With DFT (PBE), we obtain for L12 ScAl3 in Pm-3m a density of states within about 0.2 eV of the Fermi level of 0.315 states/eV per atom and a mean Fermi velocity of 7.555 10⁵ m/s.
With DFT (PBE), we obtain for hcp Mg in P63/mmc (+3% biaxial strain in the (0001) plane, other dimensions held) a resistivity times mean free path, ρλ (in the basal plane) of 9.898 10⁻¹⁶ Ω m², a resistivity times mean free path, ρλ (along c) of 9.375 10⁻¹⁶ Ω m² and a mean in-plane stress, positive in tension of 2.325 GPa.
With DFT (PBEsol), we obtain for InGaN₂ in R3̄m an elastic constant C33 of 413.6 GPa, an elastic constant C44 of 107.5 GPa, a Poisson's ratio (Hill average) of 0.301, a longitudinal speed of sound in a polycrystal of 6.324 km/s, a transverse speed of sound in a polycrystal of 3.372 km/s and an elastic Debye temperature of 504.6 K.
With DFT (r2SCAN), we obtain for Ag₂Cd in R3̄m a density of states within about 0.2 eV of the Fermi level of 0.266 states/eV per atom, a Drude plasma energy (mean over directions) of 8.254 eV, a Drude plasma energy (in the basal plane) of 8.050 eV, a Drude plasma energy (along c) of 8.648 eV, a resistivity times mean free path, ρλ (mean over directions) of 10.20 10⁻¹⁶ Ω m² and a resistivity times mean free path, ρλ (in the basal plane) of 10.35 10⁻¹⁶ Ω m².
Calculations on TiMoC in I4₁md with DFT (LDA) yield an energy of formation of -0.44 eV/atom.
With DFT (LDA), we obtain for θ-Al2Cu in I4/mcm (at 6 GPa) a density of states within about 0.2 eV of the Fermi level of 0.317 states/eV per atom.
With DFT (PBEsol), we obtain for antiperovskite Ca₃NBi in Pm3̄m an elastic constant C44 of 51.31 GPa, a Poisson's ratio (Hill average) of 0.165, a longitudinal speed of sound in a polycrystal of 5.034 km/s, a transverse speed of sound in a polycrystal of 3.188 km/s and an elastic Debye temperature of 368.1 K.
Calculations on A15 V3Si in Pm-3n with PBE+rVV10L yield a calculated band gap of 0.00 eV. Experiment gives it a band gap of 0 eV (a metal, no gap).
With DFT (PBEsol), we obtain for cubic SrCl₂ (+3% biaxial strain in the (001) plane) a volume of 28.6 Å³/atom. In the lab, unstrained SrCl2 (Fm-3m) shows a volume of 28.30 Å³/atom (diffraction).
Calculations on rock-salt NbC in Fm-3m (at 2.5 GPa) with PET-OMAD-S (machine-learned potential) yield a shear modulus (Hill average) of 138.1 GPa, a Young's modulus (Hill average) of 355.0 GPa, an elastic constant C11 of 560.5 GPa, an elastic constant C12 of 133.6 GPa, an elastic constant C44 of 102.4 GPa and a Poisson's ratio (Hill average) of 0.285. Experimentally, NbC (Fm-3m) at ambient pressure has a Young's modulus of 580 GPa. Experimentally, NbC (cubic, Fm-3m) at ambient pressure has a shear modulus of 200 GPa (293 K). Experimentally, NbC (fcc, Fm-3m) at ambient pressure has a Poisson's ratio of 0.21. Experimentally, NbC (rock salt, Fm-3m) at ambient pressure has a C11 of 620 GPa (single crystal), a C12 of 200 GPa (single crystal) and a C44 of 150 GPa (single crystal).
Calculations on NbCo₂Al in P4/mmm with DFT (PBE) yield a volume of 12.9 Å³/atom.
With DFT (PBEsol), we obtain for 4H-Ag (started as P63/mmc) (remark: doubtful) a mean Fermi velocity of 13.50 10⁵ m/s and an energy relative to the fcc structure of 0.32 meV/atom.
With DFT (PBE), we obtain for wurtzite InN in P6₃mc (at 3 GPa) a volume of 16.1 Å³/atom. Experimentally, InN (P63mc) at ambient pressure has a volume of 15.39 Å³/atom (diffraction).
With LDA (VWN), we obtain for delta-Al₃Ni₂ (+3% uniaxial strain along [0001]) a density of states within about 0.2 eV of the Fermi level of 0.264 states/eV per atom.
Calculations on zinc-blende BP with PBE+D3(BJ) yield a mean electron mass of 0.30 m_e. Measurements on BP (F-43m) find an electron mass of 0.67 m_e (zincblende, 300 K).
Calculations on MoTiN2 in R3m with PET-MAD-S 1.6 (machine-learned potential) yield a shear modulus (Hill average) of 37.70 GPa, a Young's modulus (Hill average) of 106.9 GPa, an elastic constant C11 of 265.1 GPa, an elastic constant C12 of 144.7 GPa, an elastic constant C13 of 198.1 GPa and an elastic constant C33 of 441.7 GPa.
Calculations on KNa₂CuO₂ in I4mm (at 8 GPa) with DFT (PBEsol) yield a volume of 14.2 Å³/atom.
With DFT (LDA), we obtain for LaCuAs2 in P4/nmm an energy of formation of -0.90 eV/atom.
Calculations on CaGe in Cmcm with DFT (r2SCAN) yield a volume of 24.6 Å³/atom.
Calculations on zinc-blende CdTe in F4̄3m (+3.6% biaxial strain in the (001) plane, other dimensions held) with DFT (PBEsol) yield a calculated band gap of 0.35 eV. Experimentally, unstrained CdTe (cubic, F-43m) has a band gap of 1.45 eV.
With PET-OMat-S (machine-learned potential), we obtain for zinc-blende GaAs a mean lattice thermal conductivity at 300 K of 30.84 W/(m K) and a mean lattice thermal conductivity at 300 K with a single isotope of each element of 31.44 W/(m K). In the lab, it shows a thermal conductivity of 0.46 W/(cm K) (300 K).
Calculations on HfZrTiN₃ in I4mm with DFT (PBEsol) yield a density of states within about 0.2 eV of the Fermi level of 0.344 states/eV per atom.
Calculations on Hf₂CO in R3̄m with MACE-MPA-0 (machine-learned potential) yield a bulk modulus of 213 GPa.
Calculations on LuNi₂B₂C in I4/mmm with DFT (PBEsol) yield a resistivity times mean free path, ρλ (along c) of 10.03 10⁻¹⁶ Ω m².
Calculations on PbS in P4₂/mmc with DFT (r2SCAN) yield a density of 6.115 g/cm³, a mean distance to the nearest neighbour of 2.832 Å, a lattice constant a of 4.052 Å, a lattice constant c of 7.915 Å and a mean distance from the Pb site to its 4 nearest neighbours of 2.832 Å. In the lab, PbS (cubic, Fm-3m) shows a density of 7.5 g/cm³.
Calculations on Al in Fm-3m (+2% uniaxial strain along [001], other dimensions held) with DFT (r2SCAN) yield a resistivity from phonons at 300 K (in the basal plane) of 2.311 μΩ cm, a resistivity from phonons at 300 K (along c) of 2.274 μΩ cm, an electron-phonon coupling constant λ of 0.402 and an electrons' mean free path at 300 K of 25.07 nm. Measurements on unstrained Al (Fm-3m) find a resistivity of 2.8 μΩ cm (bulk value), a resistivity of 2.8 μΩ cm (293 K) and an electron–phonon coupling constant of 0.42 (inversion of superconducting tunnelling spectra).
Calculations on Cs2AgBiCl6 double perovskite in Fm-3m with DFT (r2SCAN) yield a mean electron mass of 0.38 m_e.
Calculations on marcasite-type FeSe2 in Pnnm with DFT (LDA) yield a calculated smallest direct gap of 0.699 eV.
Calculations on Ti₃HfCN₃ in P4mm with DFT (PBEsol) yield a lowest optical phonon at the zone centre (negative if imaginary) of 137.3 cm⁻¹, a resistivity from phonons at 300 K (in the basal plane) of 23.08 μΩ cm, a resistivity from phonons at 300 K (along c) of 38.10 μΩ cm, an electron-phonon coupling constant λ of 0.692 and an electrons' mean free path at 300 K of 3.801 nm.
Calculations on low quartz (SiO₂) (+2.4% biaxial strain in the (0001) plane) with DFT (PBEsol) yield an energy relative to the unstrained cell of 2.517 meV/atom and a mean in-plane stress, positive in tension of 1.654 GPa.
With DFT (r2SCAN), we obtain for VB₂ in R3̄m a volume of 8.3 Å³/atom. When VB2 (P6/mmm) is measured, the volume is 7.93 Å³/atom (295 K, diffraction).
Calculations on CsInSe₂ in I4/mcm with PET-OMAD-S (machine-learned potential) yield a bulk modulus of 19 GPa.